First-principles data

Crystal  Symmetry  Case  Functional  Remark  Result  experiment
Cd3S2Te  I4/mmm, tetragonal  -  MACE-MPA-0 (machine-learned potential)  -  enthalpy of formation -0.39 eV atom⁻¹  -
Th2Ge  I4/mcm  -  r²SCAN  -  lattice constant a 7.429 angstrom; lattice parameter c 6.084 angstrom; calculated density 10.62 g/cm3; mean distance to the closest neighbouring atom 3.126 angstrom  a = 7.412, c = 6.08 Å (x-ray diffraction)
W5Co  Cmmm, orthorhombic  P = 5 GPa  WC  -  mean density of states in a window of roughly ±0.2 eV centred on E_F 0.899 states/eV per atom; spin polarisation of the electronic states near the Fermi level -18.38 %; largest atomic spin magnetic moment 1.222 μ_B  -
cubic lanthanum dihydride  -  -  r²SCAN  -  volume 15.1 Å^3/atom  volume 15.09 Å³/atom (diffraction)
GeSnS2Se2  -  2D sheet, +2.4% uniaxial strain along the shortest lattice vector  LDA  -  conduction band minimum below the vacuum level 5.94 eV  -
wurtzite gallium(III) phosphide  P6_3mc, hexagonal  +4.5% biaxial strain in (11-20), no Poisson relaxation  PBE+D3(BJ)  -  E_strain 49.03 meV/atom; average in-plane stress (σ_xx + σ_yy)/2 (tensile > 0) 7.709 GPa  -
GeBiSbTe4  I-4m2, tetragonal  -  GGA-PBE  without LO-TO splitting  top zone-centre optical mode 101 cm^-1  -
In4SbBi3  Pmma, orthorhombic  Pmma site ordering, fraction of unlike pairs = 25%  GGA-PBE  -  lattice constant a 7.066 angstrom; b lattice parameter 7.065 angstrom; lattice parameter c 9.829 angstrom; calculated density 8.176 g/cm3; mean distance to the closest neighbouring atom 3.114 angstrom  -
Tm5NiBi9  P4/n  -  GGA-PBE  -  enthalpy of formation -0.41 eV atom⁻¹  -
CoNi3GeSi3  Pm  at 1.5 GPa  GFN1-xTB (tight binding)  doubtful: it relaxed to a cell whose proportions differ from the given one's by over 8%  volume 13.1 Å^3/atom  -
Ca3In  Fm-3m  +1.5% biaxial strain in the (111) plane  GGA-PBE  -  volume 33.7 Å^3/atom  -
CsCl-type RuSi  Pm-3m  -  revPBE  doubtful  mean density of states in a window of roughly ±0.2 eV centred on E_F 0.142 states/eV per atom  -
ordered Ge0.25Si0.75C  P3m1, trigonal  -1% (0001) biaxial strain  GFN1-xTB (tight binding)  -  volume 11.3 Å^3/atom  -
InSbSe2Te  R3m, rhombohedral  -  PBE+D3(BJ)  -  elastic tensor component C33 39.26 GPa; elastic tensor component C44 8.90 GPa; ν (Hill average) 0.335  -
FeCo2Pt  P2/m, monoclinic  +3.38% shear deformation between [010] and [100]  GGA-PBEsol  -  net magnetization 1.60 μB per atom  -
Ge3Si3N8  P-6  -  MACE-MPA-0 (machine-learned potential)  -  enthalpy of formation -0.64 eV atom⁻¹  -
Ag5AuSn2  Pmm2, orthorhombic  -  r²SCAN  -  enthalpy of formation 0.00 eV atom⁻¹  -
AgLiBeS2  I-4m2  -  GGA-PBEsol  -  calculated density 4.177 g/cm3; mean distance to the closest neighbouring atom 2.365 angstrom; lattice constant a 3.560 angstrom; lattice parameter c 11.79 angstrom; mean bond length between the Be site and its 8 nearest neighbours 2.361 angstrom  -
Ag5Pb2O6  P-31m  -1.5% biaxial strain in the (11-20) plane  PET-OMat-S (machine-learned potential)  -  E_strain 2.893 meV/atom; average in-plane stress (σ_xx + σ_yy)/2 (tensile > 0) -1.945 GPa  -
Cs6OCl4  R-3c, rhombohedral  uniaxial [0001] strain of +2%, laterally clamped  GGA-PBEsol  -  calculated band-gap energy 2.25 eV  -
Y3Sc2Ga3N8  Cm, monoclinic  lattice parameters set to Y3Sc2In3N8 values  LDA  -  calculated band-gap energy 1.14 eV  -
delafossite copper indium oxide  -  +2.25% (0001) biaxial strain  PW91  -  E_strain 7.269 meV/atom; average in-plane stress (σ_xx + σ_yy)/2 (tensile > 0) 3.482 GPa  -
Tl4O3  -  sheet  vdW-DF-cx  -  calculated band-gap energy 1.03 eV  -
AgSbS2  Pmmm  +0.8% biaxial strain in the (001) plane  GGA-PBEsol  -  volume 24.0 Å^3/atom  unstrained AgSbS2 (C2/c): volume 23.17 Å³/atom (diffraction)
PtPdCo2Si4  Pm  -  optB86b-vdW  -  electronic density of states at the Fermi level N(E_F) 0.238 states/eV per atom  -
ScSb3SeTe5  Cm, monoclinic  -  PBE+D3(BJ)  -  enthalpy of formation -0.38 eV atom⁻¹  -
ordered In0.5Ga1.5O3  Cm, monoclinic  uniaxial [100] strain of -3%, laterally clamped  GFN1-xTB (tight binding)  -  E_strain 5.801 meV/atom; axial stress under uniaxial loading (tensile positive) -5.355 GPa  -
Cd4SSeTe2  Pm, monoclinic  -  PET-OMat-S (machine-learned potential)  -  Hill-averaged shear modulus G_H 13.68 GPa; Young's modulus (Voigt–Reuss–Hill average) 36.84 GPa  -
Ca2Hg2CSe  P-6, hexagonal  -  GGA-PBE  -  mean density of states in a window of roughly ±0.4 eV centred on E_F 0.304 states/eV per atom  -
WTi4C5  R-3m, rhombohedral  -  GGA-PBE  -  mean density of states in a window of roughly ±0.2 eV centred on E_F 0.246 states/eV per atom  -
MnAl  Pm-3m  -  LAK  -  mean density of states in a window of roughly ±0.2 eV centred on E_F 0.461 states/eV per atom; average Fermi velocity 5.635 10⁵ m/s; spin polarisation of the electronic states near the Fermi level -50.39 %; largest atomic spin magnetic moment 3.578 μ_B  MnAl (τ, P4/mmm): ordered moment 1.94 μB (for Mn)
In4NPAs2  P-42m, tetragonal  P = 2 GPa  PET-MAD-S 1.6 (machine-learned potential)  -  volume 23.4 Å^3/atom  -